Computed values

Within PBE, WO3 in #221 (uniaxial [001] strain of -4.5%) is found to have a lowest optical phonon frequency at Γ (imaginary shown as negative) of -356.1 cm⁻¹.

D022 TiAl3 in #139 was studied in PBEsol, where its crystallographic density D_x equals 3.427 g/cc, its avg. NN distance r_NN equals 2.700 Å, its unit cell dimension a equals 3.819 Å, its unit cell dimension c equals 8.561 Å and its ⟨d_NN⟩ (Ti site, 12-fold coordination) equals 2.812 Å. In the lab, TiAl3 (I4/mmm) shows a density of 3.3 g/cm³ and a = 3.849 Å (tetragonal).

L12 Mg3Sn was studied in r2SCAN, where its mean density of states in a window of roughly ±0.2 eV centred on E_F equals 0.374 states/eV per atom, its average Fermi velocity equals 9.711 10⁵ m/s, its shear modulus (VRH average) equals 29.21 GPa, its Young's modulus E in the Hill approximation equals 73.06 GPa, its stiffness matrix element C11 equals 92.67 GPa and its stiffness matrix element C12 equals 26.90 GPa.

MgPb in #51 (+1.5% isotropic strain within the (001) plane) was studied in r2SCAN, where its average Fermi velocity equals 11.79 10⁵ m/s and its average in-plane normal stress (+ tensile, − compressive) equals 0.973 GPa.

o-HfO2 in #29 was studied in GW (G₀W₀@PBE), where its theoretical band-gap energy equals 6.02 eV. In experiments on HfO2 (phase not stated), the band gap is 5.8 eV (approximate value).

TiNbCl6 in Fm-3m was studied in PET-OMAD-S (machine-learned potential), where its mean atomic volume equals 27.1 Å³ per atom.

Te in #12 was studied in LDA, where its Debye temperature (elastic) equals 131.3 K. When Te (P3121) is measured, the Debye temperature is 153 K (low temperature limit).

Within PBEsol, B1 AlAs (remark: without LO-TO splitting) is found to have a highest phonon wavenumber at q = 0 (without LO–TO splitting) of 195 cm⁻¹. Experimentally, AlAs (zinc blende, F-43m) has a highest zone-centre phonon of 363 cm⁻¹ (Raman).

Within PBEsol, YRh2Si2 in #139 is found to have a lowest optical phonon frequency at Γ (imaginary shown as negative) of 138.2 cm⁻¹.

HfRuN2 in #156 was studied in PBE (remark: doubtful: the cells may differ in a second way, such as a distortion that only some of them made, so their differences needn't come from the stated change), where its mean density of states in a window of roughly ±0.2 eV centred on E_F equals 0.260 states/eV per atom.

Within PBE+D3(BJ), CdSnO2 in #99 is found to have a mean atomic volume of 17.0 Å³ per atom.

Within SCAN, SrAg4Sb2 in #166 (constrained to the SrAg4Bi2 lattice) is found to have a mean density of states in a window of roughly ±0.2 eV centred on E_F of 0.097 states/eV per atom.

Within revPBE, Ni3Cu3Sn2 in Pm (at 3 GPa) is found to have a mean atomic volume of 13.7 Å³ per atom.

zinc blende SnC was studied in HSE06@PBE, where its theoretical smallest valence-to-conduction band gap at the same k-point equals 1.538 eV.

Within r2SCAN, MoOS in #129 (remark: doubtful: it includes the strain energy of another functional's geometry) is found to have a formation energy from the elements of -0.96 eV/atom.

Within PET-OMat-S (machine-learned potential), ordered Zn0.5Cd0.5Te in #115 ((001) in-plane biaxial strain of +3.6%, no out-of-plane cell relaxation) is found to have an E_strain of 19.79 meV atom⁻¹ and an average in-plane normal stress (+ tensile, − compressive) of 2.485 GPa.